[r2SCAN meta-GGA] MoN in P31c, Zn(Mo) center (site 1 of 2), 1 in 24: a-axis lattice constant = 5.748 Å, cell parameter along the c axis = 5.617 Å, average distance from the dopant site to its 6 nearest neighbors = 2.171 Å, lattice volume change on a per-atom basis = 0.019 %
[r2SCAN meta-GGA] In4Au3SnBi in P3m1, Pb(In) center (site 2 of 4), 1 in 16: a-axis lattice constant = 4.666 Å, cell parameter along the c axis = 11.96 Å, average distance from the dopant site to its 4 nearest neighbors = 2.953 Å, lattice volume change on a per-atom basis = 0.840 %
[r2SCAN meta-GGA] ordered InP0.625As0.375 in Cm, Fe(In) center (site 5 of 6), 1 in 16: a-axis lattice constant = 11.89 Å, unit-cell edge length b = 8.421 Å, cell parameter along the c axis = 10.30 Å, average distance from the dopant site to its 4 nearest neighbors = 2.426 Å, lattice volume change on a per-atom basis = -1.535 %
[DFT (PBEsol)] MnCu4In in P63mc: a-axis lattice constant = 4.870 Å, cell parameter along the c axis = 7.816 Å, mass density = 8.769 g cm⁻³, mean NN distance = 2.537 Å, minimum nearest-neighbour distance = 2.393 Å
[r2SCAN meta-GGA] Fe3Co4NiB4 in Cmm2: a-axis lattice constant = 4.143 Å, unit-cell edge length b = 7.205 Å, cell parameter along the c axis = 7.062 Å
[r2SCAN meta-GGA] AuAgIn4 in P4/mmm, Li(Ag) center, 1 in 4: a-axis lattice constant = 4.637 Å, cell parameter along the c axis = 6.620 Å, average distance from the dopant site to its 8 nearest neighbors = 2.806 Å, lattice volume change on a per-atom basis = -0.580 %
[r2SCAN meta-GGA] Ga3AlAs2Sb2 in C2: a-axis lattice constant = 13.18 Å, unit-cell edge length b = 5.913 Å, cell parameter along the c axis = 5.911 Å
[r2SCAN meta-GGA] HfZr6C2N5 in Imm2: a-axis lattice constant = 3.264 Å, unit-cell edge length b = 4.606 Å, cell parameter along the c axis = 22.86 Å
[r2SCAN meta-GGA] Sn5BiSb4 in Fmmm, Si(Sn) center (next to 1 Bi and 5 Sb), 1 in 15: a-axis lattice constant = 6.167 Å, unit-cell edge length b = 6.154 Å, cell parameter along the c axis = 30.70 Å, lattice volume change on a per-atom basis = -0.975 %
[r2SCAN meta-GGA] ordered Hf0.375Zr0.625N in R-3m: a-axis lattice constant = 6.452 Å, cell parameter along the c axis = 15.83 Å
[DFT (PBEsol)] RuN2 in Pnnm, V substituting for Ru, 1 in 8: a-axis lattice constant = 4.049 Å, unit-cell edge length b = 4.854 Å, cell parameter along the c axis = 2.684 Å, average distance from the dopant site to its 6 nearest neighbors = 2.054 Å, lattice volume change on a per-atom basis = -0.006 %
[DFT (PBEsol)] GeS in R3m: a-axis lattice constant = 3.761 Å, cell parameter along the c axis = 9.409 Å
[DFT (PBEsol)] Sc4SiPS2, slab cut parallel to the (100) plane, about 10 Å thick: a-axis lattice constant = 5.238 Å, unit-cell edge length b = 10.49 Å, mean NN distance = 2.562 Å, out-of-plane distance between the outermost atoms = 8.265 Å
[r2SCAN meta-GGA] Mn15VB16 in P1: a-axis lattice constant = 5.913 Å, unit-cell edge length b = 5.933 Å, cell parameter along the c axis = 7.971 Å
[r2SCAN+D3(BJ)] ScAlCl6 in R3: a-axis lattice constant = 6.150 Å, cell parameter along the c axis = 17.41 Å, mass density = 2.486 g cm⁻³, mean NN distance = 2.346 Å, mean interlayer spacing ⟨d⟩ = 5.803 Å
[r2SCAN meta-GGA] MnAl6 in Cmcm: a-axis lattice constant = 7.477 Å, unit-cell edge length b = 6.402 Å, cell parameter along the c axis = 8.741 Å; vs experiment: a = 7.552, b = 6.498, c = 8.87 Å (on the paper's own axes)
[r2SCAN meta-GGA] ordered Ga0.75Al0.25As in Pmm2: a-axis lattice constant = 4.011 Å, unit-cell edge length b = 8.022 Å, cell parameter along the c axis = 5.671 Å
[r2SCAN meta-GGA] α-Sr2VO4: a-axis lattice constant = 3.796 Å, cell parameter along the c axis = 12.70 Å; vs experiment: a = 3.837, c = 12.576 Å (K2NiF4 type, powder, X-ray and neutron diffraction)
[r2SCAN meta-GGA] L12 TiIr3 in Pm-3m, Fe(Ir) center, 1 in 24: a-axis lattice constant = 3.848 Å, average distance from the dopant site to its 12 nearest neighbors = 2.718 Å, lattice volume change on a per-atom basis = -0.255 %
[r2SCAN meta-GGA] TiAu2 in I4/mmm, Fe(Ti) center, 1 in 9: a-axis lattice constant = 3.430 Å, cell parameter along the c axis = 8.558 Å, average distance from the dopant site to its 10 nearest neighbors = 2.811 Å, lattice volume change on a per-atom basis = -0.515 %
[r2SCAN+rVV10] TaSe3 in P21/m, Sr(Ta) center (site 1 of 2), 1 in 12: a-axis lattice constant = 10.09 Å, unit-cell edge length b = 3.570 Å, cell parameter along the c axis = 10.62 Å, average distance from the dopant site to its 8 nearest neighbors = 2.959 Å, lattice volume change on a per-atom basis = 4.478 %
[r2SCAN+D3(BJ)] HfSn3S7Se in Cm: a-axis lattice constant = 24.74 Å, unit-cell edge length b = 3.667 Å, cell parameter along the c axis = 6.391 Å
[DFT (PBEsol)] Sc5Co4Sn in P4/mmm: a-axis lattice constant = 3.064 Å, cell parameter along the c axis = 17.06 Å, mass density = 6.005 g cm⁻³, mean NN distance = 2.699 Å, minimum nearest-neighbour distance = 2.651 Å
[HSE06 hybrid DFT] Zn10STe9 in P1: a-axis lattice constant = 4.305 Å, unit-cell edge length b = 7.437 Å, cell parameter along the c axis = 17.70 Å